Calculated properties

At the r2SCAN+D3(BJ) level, In2 O11 Si3 Sn1 [#1] shows an electron band mass of 0.49 m₀.
According to optPBE-vdW, Pt2 Si3 Zr1 [#139] has a DOS near E<sub>F</sub> (about ±0.4 eV) of 0.352 states/eV per atom.
According to MACE-MPA-0 (machine-learned potential), Ag1 Hf1 Pt6 [#65] (ordered variant in Cmmm) has a bulk modulus K of 203 GPa.
At the HSE12s level, O5 Ti4 [#87] ([001] axis strained uniaxially by +3%) shows a volume per atom of 10 A^3/atom.
According to MACE-MPA-0 (machine-learned potential), WPd2Pt [I4/mmm] has a bulk modulus K of 247 GPa.
According to MS-PBEl, cubic InN (+6.75% shear, axes [110] and [001]) has a strain energy per atom of 17.16 meV/atom and a shear stress of 5.275 GPa.
According to r2SCAN, Mn4 Sm2 Sn4 Y1 [#71] (remark: doubtful: it includes the strain energy of another functional's geometry) has an E<sub>form</sub> of -0.4 eV atom⁻¹.
According to PBEsol, wurtzite ZnO has a volume per atom of 12 A^3/atom. When it is measured, the volume is 11.80 Å³/atom (diffraction).
At the HSE06+D3(BJ) level, Nb1 O3 [#11] shows a calculated E<sub>g</sub> of 0.0 eV.
At the PBEsol level, NpIn3 [Pm-3m] shows a net magnetization of 0.0 μB per atom.
At the r2SCAN level, MoNbCSi [R3m] (at 3 GPa) shows a calculated E<sub>g</sub> of 0.0 eV.
At the PBEsol level, Fe1 Ni6 Pd1 [#123] (remark: without LO-TO splitting) shows a maximum zone-center phonon frequency (no LO-TO splitting) of 285 cm⁻¹.